First-principles data

* HfPt2Se5Te (space group No. 8): HSE06+D3(BJ) (remark: doubtful) CBM effective mass 0.73 m0
* trigonal Se (space group No. 152), -1.5% biaxial strain in the (10-10) plane: r²SCAN+D4 calculated E_g (direct) 1.539 eV [experimental value: unstrained Se (P3221): smallest direct gap = 1.95 eV (at an unstated temperature)]